Calculated properties

Compound	Space group	Theory	Result	observed
LiGa3SnP4	R3m	HSE06	calculated E_g (direct) 2.55 eV	-
Li₂CaYPd₂PbBi	P4̄m2	HSE06	calculated E_g (direct) 0.30 eV	-
barium bismuth oxide BaBi₂O₆	P3̄1m	r²SCAN	calculated E_g (direct) 2.00 eV	band gap 1.93 eV (PbSb2O6 type)
copper gallium aluminum oxide Cu₃GaAl₂O₆	P3̄m1	HSE06	calculated E_g (direct) 3.93 eV; calculated band gap including spin-orbit coupling 2.99 eV	-
potassium copper oxide K₂Cu₄O₃	I4̄m2	HSEsol	calculated E_g (direct) 2.65 eV; density 3.94 g/cc; energy relative to the most stable decomposition products 49 meV atom⁻¹	-
strontium aluminum oxide SrAl₂O₄	C2	HSE06	calculated E_g (direct) 6.05 eV	SrAl2O4 (P21): optical gap 6.5 eV (onset of fundamental absorption in VUV spectra)
B1 BaO	-	HSE06	calculated E_g (direct) 3.30 eV; density 6.02 g/cc; energy relative to the most stable decomposition products -498 meV atom⁻¹	smallest direct gap 3.98 eV (NaCl type, single crystal, 2 K, direct gap at X point), density 5.992 g/cm³ (rock salt, 298 K, X-ray density)
CuAsTeSe	Pnma	HSE06+D3	calculated E_g (direct) 1.19 eV; density 6.21 g/cc; energy relative to the most stable decomposition products 31 meV atom⁻¹	-
Li3LaTi2Nb2O12	R3	HSE06	calculated E_g (direct) 4.07 eV; calculated band gap including spin-orbit coupling 4.03 eV; density 4.89 g/cc; energy relative to the most stable decomposition products 46 meV atom⁻¹	-
L21 Ru₂TiGe	-	HSE06	calculated E_g (direct) 0.91 eV	-
Ag₃Sn₂Si₃P₆	I4̄3m	HSE06	calculated E_g (direct) 0.52 eV	-
cadmium zinc antimonide CdZnSb₂	P2₁/c	HSE06	calculated E_g (direct) 0.58 eV	-
Pb₇Sb₂F₂₀	C2/m	HSE06	calculated E_g (direct) 5.76 eV; calculated band gap including spin-orbit coupling 5.30 eV	-
Rb2TeO3	P-3	r²SCAN	calculated E_g (direct) 4.11 eV	-
Y5Bi2O6F9	Aem2	HSE06	calculated E_g (direct) 4.82 eV	-
YScO₂Se	P3m1	HSE06	calculated E_g (direct) 3.17 eV	-
Zn3TiGe2N6	Pna21	HSE06	calculated E_g (direct) 3.94 eV; calculated band gap including spin-orbit coupling 3.94 eV; density 5.65 g/cc; energy relative to the most stable decomposition products 13 meV atom⁻¹	-
AuInSiTe4	P222	HSE06	calculated E_g (direct) 0.81 eV	-
rubidium silver scandium telluride RbAg₃Sc₂Te₅	Cmcm	HSE06	calculated E_g (direct) 1.38 eV	-
AgAlSi₂AsP₃	P1	HSE06	calculated E_g (direct) 1.78 eV; calculated band gap including spin-orbit coupling 1.73 eV	-
SiO₂	C2/m	HSE06	calculated E_g (direct) 8.47 eV	SiO2 (P42/mnm): optical gap 8.75 eV (single crystal, 290 K, optical absorption threshold)
La₃Ag₃Bi₄ intermetallic	I4̄3d	HSE06	calculated E_g (direct) 0.93 eV	-
Ga₅P₃Se₃	Pmc2₁	HSE06	calculated E_g (direct) 2.33 eV	-
K₂NaAgAl₄S₈	P2₁2₁2₁	HSE06	calculated E_g (direct) 3.75 eV	-
GeSi	P-3m1	HSE06	calculated E_g (direct) 1.23 eV	-
YAl(BO₃)₂	R3̄	HSE06	calculated E_g (direct) 7.48 eV; calculated band gap including spin-orbit coupling 7.38 eV	-
Mg₂ZnSbAs	P3m1	HSE06	calculated E_g (direct) 1.15 eV	-
indium sulfide InS	Immm	r²SCAN	calculated E_g (direct) 1.84 eV	InS (β, orthorhombic): smallest direct gap 2.58 eV
MgBeSi₂As₄	I4̄	HSE06	calculated E_g (direct) 1.79 eV	-
cadmium beryllium selenide CdBe₅Se₆	P4̄m2	HSE06	calculated E_g (direct) 2.47 eV; calculated band gap including spin-orbit coupling 2.38 eV; density 4.66 g/cc; energy relative to the most stable decomposition products 45 meV atom⁻¹	-
Pb₂SnGeS₄	R3m	HSE06	calculated E_g (direct) 0.67 eV	-
ZnSi₈P	P3̄m1	r²SCAN	calculated E_g (direct) 0.99 eV	-